Calculated properties

Calculations on barium zirconium titanium oxide (Ba₃ZrTi₂O₉) (Amm2, orthorhombic) with HSE06 yield a theoretical band-gap energy of 4.10 eV. Calculations on NbPtS₂Se₂ (C2/m, monoclinic) (using the VPtS₂Se₂ cell parameters) with r2SCAN yield a theoretical band-gap energy of 0.00 eV. With rSCAN, we obtain for cobalt palladium germanide (CoPdGe₂) (Pmn2₁, orthorhombic) (-1.5% uniaxial strain parallel to [100]) a theoretical band-gap energy of 0.00 eV. With AM05, we obtain for rock-salt scandium nitride (Fm-3m, cubic) (-3.6% uniaxial strain parallel to [110]) a theoretical band-gap energy of 0.00 eV. Experimentally, unstrained ScN (Fm-3m) has a band gap of 0.9 eV. With GLLB-SC, we obtain for cubic PbTiO3 (Pm-3m) a theoretical band-gap energy of 3.05 eV. With HSE06@PBE, we obtain for thortveitite-type lutetium pyrosilicate (ε_biax = +2% in the (010) plane) a theoretical band-gap energy of 6.47 eV. Experiment gives unstrained Lu2Si2O7 (C2/m) an optical gap of 7.15 eV (10 K, exciton peak in synchrotron VUV luminescence excitation). Calculations on Ti₂N₂O (Cmc2₁, orthorhombic) with r2SCAN yield a theoretical band-gap energy of 2.44 eV. With optB88-vdW, we obtain for Al2GeGa5 (P3m1) a theoretical band-gap energy of 0.00 eV. With revTPSS, we obtain for Hg3PO4Cl (P213) a theoretical band-gap energy of 2.62 eV. With PBEsol, we obtain for rock-salt calcium telluride a theoretical band-gap energy of 1.50 eV. Experimentally, CaTe (Fm-3m) has an optical gap of 4.1 eV. With HSE06, we obtain for AlB2N3 (P-6m2) (remark: doubtful: the step to a band edge, which was taken from another method's bands, may not hold here) a theoretical band-gap energy of 0.00 eV. Calculations on scandium zinc aluminum oxide (ScZnAlO₄) (R3m, rhombohedral) (ε_biax = +1% in the (0001) plane) with HSE06 yield a theoretical band-gap energy of 5.09 eV. Calculations on Fe₂SbTe (P-6m2, hexagonal) (+1.6% uniaxial strain parallel to [0001]) with HSE06 yield a theoretical band-gap energy of 0.00 eV. Calculations on zirconium chromium silicide (Zr₂CrSi₆) (C222, orthorhombic) (using the Ti₂CrSi₆ cell parameters) with LDA yield a theoretical band-gap energy of 0.00 eV. Calculations on Mg4SeTe3 (P3m1) with HSE06@PBE yield a theoretical band-gap energy of 2.70 eV. With LDA, we obtain for tungsten hafnium oxide (WHfO₄) (I-4m2, tetragonal) (P = 5 GPa) a theoretical band-gap energy of 0.00 eV.